First-principles data

Formula & Symmetry & Case & Functional & Remark & Result & expt. \\
\hline
NaCrSi2O6 & C2/c & - & revTPSS & - & ΔH_f -2.52 eV/atom & - \\
B3 Cd4 Gd1 O10 & Cm, No. 8 & - & HSE & - & spin magnetic moment μ_S on the gadolinium atom 6.86 μB & - \\
wolframite-type MgWO4 & P2/c & - & optB86b-vdW, under hydrostatic pressure & - & bulk modulus B_0 142 GPa & bulk modulus 160 GPa (wolframite, powder, high-pressure x-ray diffraction) \\
rock-salt SnTe & Fm3̄m, No. 225 & - & optB86b-vdW & - & ΔH_f -0.30 eV/atom & formation enthalpy -61.2 kJ/mol (NaCl structure (B1), 298 K) \\
chalcopyrite ZnSnP₂ & - & - & HSE06+D3 & - & C33 121 GPa; C44 58.4 GPa; C66 57.9 GPa & - \\
triclinic Ag₂Mo₂O₇ & - & - & HSE & it relaxed far from the starting structure & calculated bandgap 3.44 eV & band gap 2.63 eV (diffuse reflectance) \\
Cs2AgBiBr6 & Fm-3m & - & DFT-LDA & the highest of several & longitudinal-optical (LO) phonon frequency at the Brillouin zone center 190 cm⁻¹ & - \\
Nb & - & - & vdW-DF-cx & - & longitudinal sound speed c_l 5.00 km s⁻¹; transverse sound velocity 1.75 km s⁻¹; Debye temperature 219 K & longitudinal speed of sound 5068 m/s (293 K), transverse speed of sound 2092 m/s (293 K), Debye temperature 275 K (bcc, calorimetric, approximate) \\
β-FeSO₄ & - & - & r²SCAN & - & cohesion energy 4.61 eV/atom & - \\
Br2 Mg1 & P3̄m1, No. 164 & - & HSE & - & calculated bandgap 5.77 eV & band gap 8.2 eV \\
B6 Yb1 & Pm3̄m, No. 221 & - & r2SCAN0 & - & ΔH_f -0.50 eV/atom & - \\
rock-salt MnO & - & - & rVV10 & - & calculated bandgap 0.80 eV & band gap 3.6 eV (manganosite) \\
Ba1 Mn1 O3 & P6₃mc, No. 186 & - & BLYP & of the electrons alone, at long wavelengths & index of refraction 2.33; double refraction 0.773 & - \\
Be2SiO4 & R-3 & - & r2SCAN+D4 & - & a-axis lattice constant 12.432 angstrom; unit-cell parameter c 8.222 angstrom & a = 12.472, c = 8.252 Å (phenacite) \\
B2 Bi2 O7 Zn1 & Pba2, No. 32 & - & r2SCAN+rVV10 & - & ΔH_f -1.99 eV/atom & - \\
Fe1 I2 & P3̄m1, No. 164 & - & rev-vdW-DF2 & - & ΔH_f -0.08 eV/atom & formation enthalpy -113 kJ/mol (298 K) \\
Ga2 Ge1 S6 Sn1 & Fdd2, No. 43 & on the r2SCAN+rVV10 structure & DD-r2SCANH with spin-orbit coupling & - & calculated smallest valence-to-conduction band separation at the same k-point 2.53 eV & - \\
Fe2CoGa & F-43m & - & vdW-DF2 & - & a-axis lattice constant 5.869 angstrom & - \\
Li₂WO₄-I & - & - & revPBE+D3 & - & volume 13.6 A^3/atom & volume 13.61 Å³/atom (diffraction) \\
scheelite-type BaMoO₄ & - & - & RPBE & - & ε_s 12.6 & static permittivity 9.3 (ceramic, microwave frequency) \\
cubic FeV₂O₄ & - & - & revPBE & - & ΔH_f -1.79 eV/atom & - \\
crednerite (CuMnO₂) & - & - & r2SCAN+U & - & a-axis lattice constant 5.618 angstrom; b lattice parameter 2.895 angstrom; unit-cell parameter c 5.869 angstrom; β angle 103.96 degrees & a = 5.592, b = 2.883, c = 5.892 Å (on the paper's own axes) \\
chalcopyrite AgGaS2 & I-42d & - & DFT-LDA & - & longitudinal sound speed c_l 4.78 km s⁻¹; transverse sound velocity 2.20 km s⁻¹; Debye temperature 268 K & Debye temperature 255 K (T → 0 K) \\
Ru2 Si2 U1 & I4/mmm, No. 139 & - & revPBE & - & spin magnetic moment μ_S on the uranium atom 1.89 μB & ordered moment 0.03 μB (for U, low temperature ordered moment) \\
AuCd-type MoPt & - & - & r2SCAN+rVV10 & - & cohesion energy 6.42 eV/atom & - \\
B1 Fe2 O12 P3 & P6₃/m, No. 176 & - & AM05 & - & calculated bandgap 1.24 eV & - \\
Na2Ti3O7 & P21/m & on the r2SCAN structure & r2SCAN0 & - & calculated bandgap 5.89 eV & optical gap 3.7 eV (pristine, undoped, UV-vis diffuse reflectance) \\
CdCl2-type NiI₂ & - & - & PBEsol+U & of the electrons alone, at long wavelengths, on the crystal relaxed again in that, with a U of 6.2 eV on Ni & index of refraction 2.54; double refraction 0.380 & - \\
hexagonal Laves phase LaOs₂ & - & - & HSE06+D3 & - & volume 18.2 A^3/atom & LaOs2 (Fd-3m): volume 19.29 Å³/atom (diffraction) \\
alpha-SrAl₂O₄ & - & - & GGA-PBEsol & - & a-axis lattice constant 5.162 angstrom; b lattice parameter 8.793 angstrom; unit-cell parameter c 8.421 angstrom; β angle 93.60 degrees & a = 8.444, b = 8.822, c = 5.16 Å (298 K, powder diffraction, on the paper's own axes) \\
Cd1 Cs1 Se3 Sm1 & Cmcm, No. 63 & on the r2SCAN+rVV10 structure & B3LYP & 4f levels left out & calculated bandgap 3.37 eV & band gap 2.47 eV (single crystal, (010) face) \\
B5 Cd1 K3 O10 & P2₁/c, No. 14 & on the r2SCAN structure & r2SCAN0 & - & calculated bandgap 6.72 eV & - \\